{"formula": "LaAu4Ag", "sg": "F-43m", "xc": "LDA", "enthalpy of formation [eV atom⁻¹]": -0.5}
{"formula": "orthorhombic lutetium nickel oxide (Lu2NiO4)", "sg": "Fmmm", "xc": "r2SCAN", "average volume per atom [Å³/atom]": 11}
{"formula": "rhombohedral Pb7SSe5Te", "sg": "R3m", "case": "+1.5% uniaxial strain along [0001]", "xc": "PET-OMat-S (machine-learned potential)", "average volume per atom [Å³/atom]": 30}
{"formula": "tetragonal lanthanum tantalum platinum silicide (La2TaPt4Si3)", "sg": "P-4m2", "case": "on the lattice of Ca2TaPt4Si3", "xc": "HSE06", "electronic DOS in a window of about ±0.2 eV centered on the Fermi energy [states/eV per atom]": 0.512}
{"formula": "cubic CaGeSe2", "sg": "Fd-3m", "xc": "LDA", "remark": "without LO-TO splitting", "highest-frequency Γ mode without LO–TO splitting [cm⁻¹]": 241}
{"formula": "tetragonal intermetallic Ta4CrFe3", "sg": "I4/mmm", "case": "I4/mmm order with 50% unlike pairs", "xc": "r2SCAN", "remark": "doubtful", "average volume per atom [Å³/atom]": 14}
{"formula": "triclinic C24H10F24N10Rh2", "sg": "P-1", "experiment": "volume 12.58 Å³/atom (100 K, diffraction)", "xc": "rVV10", "average volume per atom [Å³/atom]": 12}
{"formula": "cubic iridium bismuth sulfide (IrBiS)", "sg": "P213", "case": "-1.2% uniaxial strain along [001]", "xc": "HSE06", "calculated electronic band gap [eV]": 1.5}
{"formula": "tetragonal intermetallic Sc5Rh4Cu", "sg": "P4/mmm", "xc": "SevenNet-0 (machine-learned potential)", "lowest optical phonon frequency at Γ (imaginary shown as negative) [cm⁻¹]": 35.47}
{"formula": "trigonal manganese cobalt germanide (Mn2Co3Ge)", "sg": "P-3m1", "case": "at 6 GPa", "xc": "r2SCAN", "electronic DOS in a window of about ±0.2 eV centered on the Fermi energy [states/eV per atom]": 0.331, "electron spin polarization in an energy window around EF [%]": 85.92, "Hill-averaged shear modulus GH [GPa]": 124.7, "E_VRH [GPa]": 318.7, "stiffness matrix element C11 [GPa]": 440.2, "stiffness matrix element C12 [GPa]": 157.0}
{"formula": "orthorhombic intermetallic Ca2MgCu2", "sg": "Immm", "xc": "PBEsol", "calculated density [g cm⁻³]": 3.462, "mean nearest-neighbor separation [Å]": 2.752, "lattice constant a [Å]": 4.267, "lattice parameter b [Å]": 5.948, "c [Å]": 8.750, "mean bond length between the Cu site and its 3 nearest neighbours [Å]": 2.658}
{"formula": "orthorhombic Cd2Zn3S2Se3", "sg": "Imm2", "xc": "PBEsol", "enthalpy of formation [eV atom⁻¹]": -0.7}